Q: What does r2SCAN give for CaCu5-type LaCu5?
A: The formation energy from the elements is -0.1 eV atom⁻¹.
Measurements on it find a formation enthalpy of -75.7 kJ/mol (298 K).

Task: estimate the r2SCAN result for Gd4Au2O9 [#60].
Answer: shear modulus 59 GPa and elastic modulus (E) 154 GPa

Task: estimate the r2SCAN result for Ca3MgCdO5 [#8].
Answer: minimum directional electron effective mass 0.37 m_e, effective electron mass mn* in the direction of largest mass 0.42 m_e, splitting between the lowest and next conduction bands at the conduction band minimum 2.71 eV, minimum energy separation to the next conduction band for states near the CBM 2.53 eV, energy separation between the CBM and the opposite-spin conduction band edge 0.00 eV and hole effective mass in the lightest direction 0.80 m_e

Task: estimate the r2SCAN result for Ni2Th7O12 [I4/mmm].
Answer: magnetic moment 0.0 μB/atom

Q: What does r2SCAN give for TlMn7O12 [Im-3]?
A: The ρ is 6.41 g/cm^3, the energy relative to the most stable decomposition products is 71 meV/atom, the cohesion energy is 4.84 eV atom⁻¹ and the total density of states (TDOS) at EF is 0.17 per eV per atom.

Task: estimate the HSE06 result for BiZnO2F [P4mm].
Answer: calculated energy gap 2.6 eV

Task: estimate the r2SCAN result for Nd2O3 [P-3m1] (remark: 4f levels left out).
Answer: calculated energy gap 4.2 eV
Measurements on it find a band gap of 4.7 eV (single crystal, optical absorption edge).

Task: estimate the r2SCAN result for LiSr5GdMg5O12 [#11] (remark: the magnetic order is undecided).
Answer: magnetic moment 0.3 μB/atom

Q: What does vdW-DF-cx give for NaBa2TcO6 [Fm-3m]?
A: The calculated smallest direct band-gap energy Eg,dir is 1.28 eV.

Q: What does r2SCAN+rVV10 give for CsHfZrTi4GaSi9Te2 [#47]?
A: The bulk elastic modulus is 97 GPa.

Q: What does r2SCAN give for WCo6Ga [#225]?
A: The formation energy from the elements is 0.1 eV atom⁻¹.

Task: estimate the r2SCAN result for GdV3O6 [C2/m].
Answer: bulk elastic modulus 143 GPa

Q: What does HSE06 give for CsCuMgTe2 [#67]?
A: The calculated energy gap is 2.7 eV.

Q: What does r2SCAN give for a (11-21)-oriented NdNiIn surface [#189] (spin-restricted)?
A: The E_surf is 1.1 J/m^2.

Task: estimate the r2SCAN result for ThCo4B [#191].
Answer: volume 13 Å³/atom

Q: What does r2SCAN give for the (110) surface of Sc3Cu4Au [P4/mmm]?
A: The work function Φ is 3.9 eV.

Task: estimate the r2SCAN result for Ti3CoNi2Pt6 [#123].
Answer: formation energy from the elements -0.8 eV atom⁻¹

Q: What does r2SCAN give for VWSb [#129]?
A: The largest local moment is 0.67 μB, the saturation magnetization is 0.00 T, the modulus of the electron spin polarization P(EF) is 0.00 % and the energy of the lowest non-ferromagnetic order relative to the ferromagnetic state is -7 meV per magnetic atom.

Task: estimate the r2SCAN result for a (010)-oriented PaNi surface [#63] (spin-restricted).
Answer: E_surf 1.5 J/m^2

Q: What does r2SCAN give for Ta7Sb2O [#139]?
A: The magnetic moment is 0.0 μB/atom.

Task: estimate the a learned potential, on a structure that the potential relaxed and DFT didn't result for Sr3Zn3Ge4O14 [P1].
Answer: volume after relaxation with a machine-learning interatomic potential instead of DFT 14.21 Å³/atom, formation energy from a machine-learning potential on its own relaxed structure without DFT relaxation -2.352 eV atom⁻¹ and ΔE_MLIP vs. competing phases (MLIP-relaxed, not DFT-relaxed) 46 meV/atom

Task: estimate the an estimate of Ce³⁺'s light (r2SCAN+U ΔSCF and a learned potential's force constants) result for Ca3Al2Hf2SiO12 [#142].
Answer: estimated Stokes shift for trivalent cerium 0.27 eV and predicted full width at half maximum of each of the two Ce³⁺ emission sub-bands at 300 K 220 meV

Task: estimate the r2SCAN result for the (11-20) surface of Cd3Te2S [P3m1].
Answer: E_surf 0.2 J/m^2

Q: What does r2SCAN give for CaMgAlPN4 [#144]?
A: The bulk elastic modulus is 159 GPa.